Experiment gives N2 (Pa-3) an optical gap of 8.5 eV (film, 6 K, VUV absorption). GLLB-SC predicts that N [Cmcm] (+3% uniaxial strain along [010], other dimensions held) has a calculated smallest valence-to-conduction band gap at the same k-point of 11.55 eV. Experiment gives MgGeO3 (C2/c) a volume of 10.88 Å³/atom (293 K, diffraction). r2SCAN+D3(BJ) predicts that MgGeO3 [Pmma] has a volume of 11.1 Å³ per atom. r2SCAN meta-GGA gives PdNiSb [F-43m] an EPC constant λ of 0.431 and a conduction-electron mean free path at 300 K of 7.602 nm. r2SCAN meta-GGA predicts that GaAl2P2As [I-4m2] (remark: doubtful) has an electron band mass of 0.34 m0. DFT-LDA gives MnPd5 [Cmmm] a DOS near E_F (about ±0.2 eV) of 1.244 states/eV per atom, a degree of spin polarisation around E_F of 23.72 % and a largest atomic spin magnetic moment of 3.598 Bohr magnetons. BEEF-vdW gives H3SBr [R3m] (-3% uniaxial strain along [1-100]) (remark: doubtful: it relaxed to a cell whose proportions differ from the given one's by over 8%; without LO-TO splitting) a highest Γ-point phonon frequency of 2190 1/cm. HSE06 hybrid DFT predicts that AlGaN2 [R3m] (+1.6% equibiaxial strain in (0001), other strain components zero) has a calculated smallest valence-to-conduction band gap at the same k-point of 3.706 eV. HSE06 hybrid DFT gives In2GaAsSb2 [P-4m2] a calculated smallest valence-to-conduction band gap at the same k-point of 0.252 eV.